Computed values

When Y<sub>3</sub>Ir(100) surface (Pnma) (7.2 Å film) is calculated with DFT-r2SCAN, the average distance from each atom to its closest neighbor is 2.731 angstrom, the height difference between the highest and lowest nuclei in the film is 6.400 angstrom and the shortest interatomic distance is 2.602 angstrom.
When the (100) surface of Ag2GaBS4 (I-4) (11.0 Å film) is calculated with HISS, the ionization energy is 6.65 eV.
We ran DFT-PBEsol on the (11-20) surface of ScPt4Al3 (R-3m) (6.4 Å film) and found that its computed electronic band gap is 0.00 eV.
We ran r2SCAN+SOC on W at the Nb position in NbMoRu<sub>6</sub> (P4/mmm) (1 in 4) (remark: doubtful: it includes the strain energy of another functional's geometry) and found that its substitutional energy is 0.57 eV.
When a neutral vacant Mo site in RbLaMo<sub>2</sub>O<sub>8</sub> (P4/nnc) (24-atom cell, from the pure elements) is calculated with AM05 (remark: doubtful: it includes the strain energy of another functional's geometry), the ΔE<sub>f</sub> is 11.44 eV.
We ran r2SCAN+rVV10 on Ni at the B position in tusionite (MnB<sub>2</sub>SnO<sub>6</sub>) (1 in 8) and found that its net spin magnetisation per cell is 21 μB and its largest on-site spin moment is 4.420 μB.
We ran DFT-r2SCAN on Na at the Mg position in Mg<sub>2</sub>AgAlS<sub>4</sub> (I-42m) (1 in 10) and found that its net spin magnetisation per cell is 1 μB and its largest on-site spin moment is 0.065 μB.
We ran DFT-PBEsol on Cu<sub>2</sub>InAlS<sub>2</sub>Se<sub>2</sub>(100) surface (C2) (11.0 Å film) and found that its ionization energy is 4.89 eV.
We ran DFT-HSE06 on α-Li<sub>2</sub>O(311) surface (18.0 Å film) and found that its computed E<sub>g</sub>^dir is 4.209 eV.
We ran DFT-HSE06 on LaBSiO<sub>5</sub> (P3<sub>1</sub>) and found that its computed widest band gap in the vicinity of the Fermi level is 7.092 eV and its computed E<sub>gap</sub> (HOMO-LUMO) is 7.092 eV.
When a (10-10)-oriented film of Sc<sub>3</sub>RhCu<sub>2</sub> (about 8 Å thick ({211} on the underlying cubic axes), with Au for the outermost Cu) is calculated with DFT-r2SCAN, the DOS within ~0.2 eV of E<sub>F</sub> is 0.724 states/eV per atom.
When a neutral vacant Pd site (site 2 of 5) in VCrPd<sub>14</sub> (P4/mmm) (32-atom cell) is calculated with HSE12s (remark: doubtful: the run may have ended in a false, metastable or unconverged electronic or spin state), the DOS within ~0.4 eV of E<sub>F</sub> is 0.434 states/eV per atom, the spin polarisation near the Fermi level is 47.82 %, the net spin magnetisation per cell is 5.114 μB and the largest on-site spin moment is 3.768 μB.
We ran DFT-HSE06 on CsAsH(010) surface (C2/m) (14.1 Å film) and found that its ionization energy is 2.82 eV.
We ran vdW-DF-cx on the (101) surface of Ti2MoGa2 (P4/mbm) (12.1 Å film) and found that its computed electronic band gap is 0.00 eV.
When a (001) film of ScZr2Fe (about 8 Å thick (on the ordered crystal's own axes), with Co for the outermost Fe) is calculated with DFT-r2SCAN (remark: doubtful), the work function Φ is 3.80 eV.
We ran PET-OMAD-S (machine-learned potential) on a neutral vacant Pt site (site 4 of 5) in Y<sub>3</sub>Pt<sub>12</sub>Ga (P4/mmm) (32-atom cell, from the pure elements) and found that its ΔE<sub>f</sub> is 1.47 eV.
We ran r2SCAN+D3(BJ)-ATM on Cd<sub>5</sub>S<sub>3</sub>Te<sub>2</sub> (Imm2) and found that its directional harmonic mean hole mass ⟨1/m<sub>h</sub>*⟩⁻¹ is 0.457 m_e.
When CdGa<sub>2</sub>O<sub>4</sub> (Ama2) is calculated with TASK, the computed widest band gap in the vicinity of the Fermi level is 2.751 eV and the computed E<sub>gap</sub> (HOMO-LUMO) is 2.751 eV. Experimentally, CdGa2O4 (Fd-3m) has a band gap of 3.5 eV (powder, diffuse reflectance).
When Ge at the In position (site 1 of 2) in In<sub>3</sub>Te<sub>4</sub> (R-3m) (1 in 12) is calculated with optB88-vdW, the DOS within ~0.4 eV of E<sub>F</sub> is 0.249 states/eV per atom.
When HfZr<sub>2</sub>MoC<sub>4</sub>(11-20) surface (R3m) (4.8 Å film) is calculated with BLYP (remark: doubtful), the DOS within ~0.2 eV of E<sub>F</sub> is 0.520 states/eV per atom.
We ran DFT-PBEsol on C at the N position (next to 3 Ta and 3 V) in Ta<sub>2</sub>NbVN<sub>4</sub> (P-6m2) (1 in 16) and found that its substitutional energy is 1.87 eV.
When the RbK2H2F (110) surface (I4/mmm) (11.2 Å thick film) is calculated with revTPSS, the ionization energy is 3.87 eV.
When Cs<sub>3</sub>GaF<sub>6</sub>(11-20) surface (R-3) (6.7 Å film) is calculated with DFT-HSE06, the electron affinity (EA) is 1.18 eV.
We ran HISS on a neutral H interstitial in Sc<sub>2</sub>PAs (P4/mmm) (32-atom cell) and found that its DOS within ~0.4 eV of E<sub>F</sub> is 0.098 states/eV per atom.
When LaPtGe<sub>2</sub>(001) surface (Cmcm) (11.0 Å film) is calculated with DFT-HSE06, the computed electronic band gap is 0.00 eV.
We ran HSEsol+SOC on the (001) surface of PdAu2Al6 (Immm) (19.0 Å film) and found that its work function Φ is 4.64 eV.
We ran PET-MAD-S 1.6 (machine-learned potential) on SrMg<sub>2</sub>SnSi(100) surface (I4mm) (6.9 Å film) and found that its specific surface energy is 0.98 J m⁻².
When Ge at the In position in In<sub>2</sub>Al<sub>3</sub>P<sub>5</sub> (C2) (1 in 6) is calculated with optB88-vdW (remark: doubtful: it includes the strain energy of another functional's geometry), the substitutional energy is 1.28 eV.
When Sb substituting for Se (next to 2 Cd, 1 Hg and 1 Zn) in Cd3Hg3Zn2Se8 (Cmm2) (1 in 16) is calculated with DFT-HSE06, the computed widest band gap in the vicinity of the Fermi level is 0.501 eV and the computed E<sub>gap</sub> (HOMO-LUMO) is 0.000 eV.
When Rh<sub>3</sub>Pd(110) surface (P4/mmm) (5.7 Å film) is calculated with r2SCAN+SOC, the DOS within ~0.2 eV of E<sub>F</sub> is 1.686 states/eV per atom.
When Zn3NiO4 (Cmmm) is calculated with DFT-r2SCAN (remark: not the ground state), the average volume per atom is 9.6 Å^3/atom.
When W substituting for Ti in geikielite (MgTiO3) (R-3) (1 in 8) is calculated with r2SCAN+rVV10, the net spin magnetisation per cell is 2 μB.